RPBE gives hafnium silicate in P-3m1, no. 164 a cell volume per atom of 23 Å3/atom. As measured, HfSiO4 (I41/amd) has a volume of 10.73 Å³/atom (diffraction). r2SCAN gives TiZr2O6 in P-3m1 a cell volume per atom of 10 Å3/atom. SevenNet-l3i5 (machine-learned potential) gives CuAu-ordered Ga<sub>2</sub>AsP a cell volume per atom of 22 Å3/atom. MACE-MPA-0+D3(BJ) (machine-learned potential) predicts that CaPbZrTiO6 in Pm (+3% biaxial strain in the (010) plane) has a cell volume per atom of 14 Å3/atom. PBE+D3(BJ) predicts that ScNbPS<sub>2</sub> in R3m, no. 160 has a cell volume per atom of 19 Å3/atom. PET-OMat-S (machine-learned potential) gives Zr<sub>4</sub>Al<sub>2</sub>CN in P-31m, no. 162 a cell volume per atom of 17 Å3/atom. PBEsol predicts that scandium gallium aluminum nitride (ScGaAl<sub>2</sub>N<sub>4</sub>) in Cm, no. 8 (biaxially strained by +0.8% in the (010) plane) has a cell volume per atom of 12 Å3/atom. vdW-DF-C09 predicts that fluorite-type nickel disilicide has a cell volume per atom of 13 Å3/atom. Measurements on it find a volume of 13.17 Å³/atom (diffraction). PET-OMat-S+D3(BJ) (machine-learned potential) predicts that MoSSe in P3m1 (+0.5% biaxial strain in the (0001) plane) has a cell volume per atom of 19 Å3/atom. EAM (force field) predicts that the Ag-Cu-Al compound AgCuAl in P3m1, no. 156 (pressure: 6 GPa) has a cell volume per atom of 15 Å3/atom. PBEsol gives B2 MgSc in Pm-3m (-1.6% uniaxial strain along [110]) a cell volume per atom of 22 Å3/atom. PBEsol gives In<sub>4</sub>B<sub>4</sub>As<sub>3</sub>Sb<sub>5</sub> in Pmm2, no. 25 (ε_[100] = -1.5%, uniaxial) a cell volume per atom of 23 Å3/atom.